First-principles data

formula, space group, case, method, remark, volume per atom [Å³ per atom], expt.
HfMoCN, P3m1, -3.6% biaxial strain in the (0001) plane, PBEsol, -, 10.7, -
tetragonal Pb2NbRuO6, P4/mmm, -, PBE, -, 13.2, -
triclinic SiGe3N4O2, P1, under uniaxial strain of +0.8% in the [010] direction, PBE, -, 13.8, -
tungsten (W), -, -, SevenNet-0 (machine-learned potential), -, 16.2, volume = 15.85 Å³/atom (diffraction)
tetragonal YScN2, P4/mmm, -, SevenNet-0 (machine-learned potential), -, 13.3, -
A-gadolinium oxide, -, under uniaxial strain of -3% in the [11-20] direction, PBEsol, -, 13.9, unstrained Gd2O3 (Ia-3): volume = 15.70 Å³/atom (diffraction)
tetragonal CdPbO2, P4mm, -, rVV10, -, 18.6, -
orthorhombic NbW2MoSe8, Pmm2, (010)-plane biaxial strain: +1.5%, PBE+D3(BJ), -, 20.6, -
nitratine (NaNO3), R-3c, -1% uniaxial strain along [11-20], r²SCAN, -, 12.0, "unstrained NaNO3 (R-3c): volume = 12.48 Å³/atom (293 K, diffraction)"
trigonal NiIn2, P-3m1, -, PBE, -, 20.1, -
CsCl-type lithium auride, -, -, LDA, -, 13.6, -
monoclinic PdRuSi2, P21/m, (001)-plane biaxial strain: +1%, MACE-MPA-0 (machine-learned potential), -, 14.4, -
rhombohedral In3AlPAs3, R3m, (0001)-plane biaxial strain: +1.5%, PET-OMat-S+D3(BJ) (machine-learned potential), -, 26.8, -
alpha-silicon nitride, -, (0001)-plane biaxial strain: -1%, GFN1-xTB (tight binding), -, 11.3, unstrained Si3N4 (P31c): volume = 10.49 Å³/atom (diffraction)
trigonal ScYAl2O6, P-3m1, -, PBEsol, -, 11.0, -
orthorhombic BST50 (BaSrTi2O6), Imm2, (001)-plane biaxial strain: -0.75%, rigid-ion Morse (force field), doubtful, 12.3, -
CoCu, P4/mmm, -, PET-OMat-S (machine-learned potential), -, 11.4, -
orthorhombic InGaAsSb, Pmm2, (100)-plane biaxial strain: -2.4%, PBEsol, -, 27.6, -
orthorhombic AlCu, Pmmn, (010)-plane biaxial strain: +3.6%, PBE+D3(BJ), -, 13.4, unstrained AlCu (C2/m): volume = 14.03 Å³/atom (diffraction)
cubic SnS2O6, Pa-3, -, MACE-MPA-0 (machine-learned potential), -, 15.5, -
moissanite-6H (silicon carbide), -, P63mc configuration 2 prior to optimization, PBE+D3(BJ), -, 10.4, "volume = 10.36 Å³/atom (6-layer polytype, diffraction)"
RuCoSi4, R-3m, -, PBEsol, -, 13.6, -
hexagonal GeSi3, P-6m2, (11-20)-plane biaxial strain: -0.75%, Tersoff (force field), -, 20.4, -
NaAuF4, I4/mcm, -, PBE+D3(BJ), -, 14.5, volume = 13.90 Å³/atom (diffraction)